Simulation summary

With r²SCAN, we obtain for tetragonal CoCu5 (space group P4/mmm, No. 123) a magnetization M of 0.31 μ_B/atom.

With HSE, we obtain for 2H-CuAlO2 (space group P63/mmc, No. 194) (-0.8% biaxial strain parallel to (10-10)) (remark: without LO-TO splitting) a highest-frequency Γ mode without LO–TO splitting of 882 1/cm. Experiment gives unstrained CuAlO2 (delafossite, R-3m) a highest zone-centre phonon of 767 cm⁻¹ (powder, Raman spectroscopy).

Calculations on tetragonal Cs2MoF5 (space group P4/mmm, No. 123) (+1.5% (001) biaxial strain, out-of-plane dimension fixed) with r²SCAN (remark: not the ground state; without LO-TO splitting) yield a highest-frequency Γ mode without LO–TO splitting of 500 1/cm.

Calculations on cubic ZrFeRhGa (space group F-43m, No. 216) (+0.75% biaxial strain parallel to (001)) with HSE yield a volume per atom of 14.7 Å³/atom.

Calculations on tetragonal RbNaLi2Te2 (space group P4mm, No. 99) with HSE (remark: doubtful) yield a directionally averaged hole effective mass (harmonic mean) of 0.747 m0.

With PET-MAD-S 1.6 (machine-learned potential), we obtain for BaLa2Se4 (space group Fd-3m) a bulk modulus B0 of 40 GPa.

Calculations on tetragonal IrSn2 (space group P42/mnm, No. 136) with r²SCAN yield an average DOS within approximately ±0.2 eV of the Fermi level of 0.265 states/eV per atom and an energy difference ΔE with respect to the Fm-3m phase of 81.53 meV per atom.

With LDA, we obtain for orthorhombic Li4CuNCl2 (space group Immm, No. 71) a theoretical smallest valence-to-conduction band gap at the same k-point of 1.134 eV.

Calculations on ScAg2Si2 (space group I4/mmm) with HISS yield an average DOS within approximately ±0.2 eV of the Fermi level of 0.183 states/eV per atom.

With HSE06+D3, we obtain for triclinic Rh2Cl2IBr3 (space group P1, No. 1) a theoretical band gap of 2.51 eV.

Calculations on monoclinic In2Ga2Te5Se (space group Cm, No. 8) with PET-OMat-S+D3(BJ) (machine-learned potential) yield an enthalpy of formation of -0.28 eV per atom.

With N12, we obtain for Zn3ScS4 (space group Cmmm) a volume per atom of 16.4 Å³/atom.

Calculations on tetragonal BaCaSe2 (space group P4/mmm, No. 123) with LDA yield a volume per atom of 30.1 Å³/atom.

With r²SCAN, we obtain for monoclinic In2Ge2ScGaTe6 (space group C2, No. 5) a volume per atom of 28.8 Å³/atom.

Calculations on orthorhombic In4BSb5 (space group Imm2, No. 44) with r²SCAN yield a lowest optical phonon frequency at Γ (imaginary shown as negative) of 35.91 1/cm.

Calculations on tetragonal ScPt2Cu (space group I4/mmm, No. 139) with r²SCAN yield a ρ_calc of 13.59 g/cm^3, a mean distance to the closest neighbouring atom of 2.754 Å, a length of lattice vector a of 4.028 Å, a lattice parameter c of 7.512 Å and a ⟨dNN⟩ (Sc site, 12-fold coordination) of 2.785 Å.

With HSE06+D3, we obtain for triclinic SeTe2 (space group P1, No. 1) (+0.5% biaxial strain parallel to (001)) a lowest optical phonon frequency at Γ (imaginary shown as negative) of 42.83 1/cm.

With MACE-MPA-0 (machine-learned potential), we obtain for Ta3Ni (space group Pm-3n) a volume per atom of 16.1 Å³/atom.

Calculations on AgSbS (space group C2/m) (at 3 GPa) with HSE (remark: doubtful: this method may have relaxed the cell to another structure than the given one) yield a theoretical smallest valence-to-conduction band gap at the same k-point of 0.811 eV.

Calculations on Ti2SSe2Te (space group P3m1) with rVV10 yield an enthalpy of formation of -1.07 eV per atom.

Calculations on tetragonal CdZn3Te4 (space group P-4m2, No. 115) (+0.8% biaxial strain parallel to (001)) with GGA-PBEsol yield a strain energy per atom of 0.672 meV per atom and an average of the two in-plane principal stresses (tension taken as positive) of 0.454 GPa.

With HSE, we obtain for rhombohedral Ga5N3As2 (space group R3m, No. 160) (+2% biaxial strain parallel to (10-10)) a volume per atom of 15.9 Å³/atom.

Calculations on cubic VRh (space group Pm-3m, No. 221) with LDA yield an average DOS within approximately ±0.2 eV of the Fermi level of 1.722 states/eV per atom, a ⟨vF⟩ of 2.934 10⁵ m/s, a spin polarisation near the Fermi level of 30.60 % and a maximum spin magnetic moment on a single atom of 1.038 μ_B.

Calculations on orthorhombic InGa4As2Sb3 (space group Imm2, No. 44) (+2% biaxial strain parallel to (001)) with GGA-PBEsol yield a strain energy per atom of 5.496 meV per atom and an average of the two in-plane principal stresses (tension taken as positive) of 1.564 GPa.